Computed values

1. FeNi₂O₃ [P3̄m1], +1.6% biaxial strain in the (10-10) plane, other dimensions held: DFT-PBE (remark: not the ground state) magnetic moment 1.32 μB per atom
2. face-centered cubic Pt: EAM (force field) volume 15.7 Å³ per atom; vs experimental value: volume 15.08 Å³/atom (diffraction)
3. cubic SrTiO₃ [Pm3̄m], +1.5% biaxial strain in the (001) plane, other dimensions held: r2SCANh calculated band gap 2.84 eV; vs experimental value: unstrained SrTiO3 (cubic perovskite, Pm-3m): band gap 3.2 eV
4. ZrO2 [P42/nmc], +3% biaxial strain in the (001) plane, other dimensions held: r2SCAN+SOC energy relative to the unstrained cell 35.90 meV/atom, mean in-plane stress, positive in tension 15.93 GPa
5. Al4TeSeS2 [P3m1], +1.5% biaxial strain in the (0001) plane, other dimensions held: SevenNet-l3i5+D3(BJ) (machine-learned potential) (remark: without LO-TO splitting) highest zone-center phonon 512 cm⁻¹
6. Cs₃AuTe [P6₃/mmc], at 2 GPa: HSE06@PBE calculated smallest direct gap 2.074 eV
7. RbTeSeO₆ [Imma]: DFT-PBE volume 14.5 Å³ per atom
8. PbTi₂SnO₆ [P4mm]: LAK hole mass (harmonic mean over directions) 0.588 m_e
9. Zr₃MoTi₄Si₈ [Pmm2]: MACE-MPA-0 (machine-learned potential) volume 15.9 Å³ per atom
10. Cu₂TiO₄ [Fd3̄m], at 10 GPa: MACE-MPA-0 (machine-learned potential) volume 10.2 Å³ per atom
11. AgSbF2Br2 [P4mm], -1% biaxial strain in the (001) plane: PBE+D3(BJ) volume 21.2 Å³ per atom
12. MgCdNF [P3m1]: DFT-PBE calculated band gap 0.00 eV
13. hexagonal perovskite CsMgCl₃, +1% biaxial strain in the (0001) plane: PET-OMat-S+D3(BJ) (machine-learned potential) energy relative to the unstrained cell 0.674 meV/atom, mean in-plane stress, positive in tension 0.377 GPa
14. SiC [R3̄m], -0.8% uniaxial strain along [11-20]: DFT-PBE (remark: without LO-TO splitting) highest zone-center phonon 881 cm⁻¹; vs experimental value: unstrained SiC (3C (zinc blende), F-43m): highest zone-centre phonon 797.5 cm⁻¹ (292 K, FTIR reflectance)
15. ordered In₀.₅Al₀.₅P₀.₅Sb₀.₅ [P3m1]: DFT-PBE formation energy -0.24 eV per atom
16. FeCo₇ [P4/mmm]: DFT-PBEsol (remark: doubtful: it includes the strain energy of another functional's geometry) formation energy 0.05 eV per atom
17. ordered In₀.₅Al₀.₅N [R3̄m]: DFT-PBEsol static dielectric constant 28.7
18. ordered Hf₀.₅Zr₀.₅O₂ [P4̄m2]: GW (G₀W₀@PBE) calculated smallest direct gap 5.909 eV
19. In₂GaPAs₂ [Immm]: DFT-r2SCAN density of states within about 0.2 eV of the Fermi level 0.508 states/eV per atom
20. WS₂, 2D sheet: DFT-PBE electron affinity 3.91 eV
21. Al₃S₄ [Fd3̄m]: vdW-DF-C09 volume 18.3 Å³ per atom
22. C3Si [P-4m2], +2% biaxial strain in the (001) plane: RPBE volume 8.5 Å³ per atom
23. In₃TeSeS [Cm], at 4.5 GPa: TPSS calculated band gap 0.40 eV
24. Cu4SiCO6 [C2], at 8 GPa: DFT-PBE longest distance from C to its first shell of neighbours 1.311 Å, change in volume -14.14 %